Computed values

Ga5Al2P4Sb3 [Cm], Ge substituting for Sb (site 2 of 3), 1 in 9
functional: LDA
remark: doubtful: it includes the strain energy of another functional's geometry
substitution energy: 0.19 eV

Sr$_4$IrO$_6$ [R$\bar{3}$c], Ni$_\text{Ir}$ center, 1 in 4
functional: CAM-B3LYP
net spin moment of the cell: 3 μB

Co2FeAl [Fm-3m], Au substituting for Al, 1 in 8
functional: PBEsol
density of states within about 0.4 eV of the Fermi level: 0.501 states/eV per atom
spin polarisation near the Fermi level: -5.61 %
net spin moment of the cell: 38.65 μB
largest spin moment on one atom: 2.706 μB

Sn2GeSi [P-6m2], Sb substituting for Si, 1 in 8
functional: BEEF-vdW
remark: doubtful: it includes the strain energy of another functional's geometry
substitution energy: 0.24 eV

Y$_7$Pd$_2$Se$_2$ [Imm2], (010) surface, 7.6 Å film
functional: HSE06
computed band gap: 0.00 eV

BaAlSiF [P4/nmm], (100) surface, 4.2 Å film
functional: GW (G0W0@r2SCAN)
computed smallest direct gap: 2.108 eV

Sn3Si3CGe5 [Cm], neutral Sn-on-Si antisite (site 1 of 3), 36-atom cell
functional: r2SCAN
largest shift of a host atom: 0.214 Å

ordered TiPdNiIn$_{0.5}$Al$_{0.5}$ [P$\bar{4}$m2], V$_\text{Pd}^{0}$ center, 32-atom cell, from the pure elements
functional: r2SCAN
defect formation energy: 1.49 eV

Nb$_5$WC$_3$ [P3m1], Nb$_\text{W}^{0}$ center, 36-atom cell, from the pure elements
functional: PBEsol
defect formation energy: -0.67 eV

Fr$_2$PdBr$_6$ [Fm$\bar{3}$m], V$_\text{Fr}^{0}$ center, 36-atom cell, from the pure elements
functional: r2SCAN+D3(BJ)-ATM
remark: doubtful
defect formation energy: 5.65 eV

Ag$_4$TeO$_4$S [P2$_1$3]
functional: r2SCAN+D3(BJ)
computed widest gap near the Fermi level: 1.361 eV
computed gap between filled and empty levels: 1.361 eV

Ru$_2$Si [C2/m]
functional: PBEsol
lattice constant a: 10.08 Å
lattice constant b: 2.821 Å
lattice constant c: 5.620 Å
density: 9.931 g/cm³
mean distance to the nearest neighbour: 2.407 Å
β of the conventional cell: 105.6 °
experiment: Ru2Si (Pnma): density 9.749 g/cm³ (X-ray)

CsRhSe2 [R3m]
functional: MACE-MPA-0 (machine-learned potential)
bulk modulus: 52 GPa

TaNiSi [R-3m]
functional: MACE-MPA-0 (machine-learned potential)
energy of formation: -0.13 eV/atom

Al10As3P5Sb2 [Pm]
functional: HSE06
computed band gap: 0.00 eV

AgNCO [Cmcm]
functional: r2SCAN+D3(BJ)
lattice constant a: 3.691 Å
lattice constant b: 10.93 Å
lattice constant c: 5.825 Å
experiment: a = 3.88, b = 10.752, c = 5.804 Å (crystal structure redetermination, on the paper's own axes)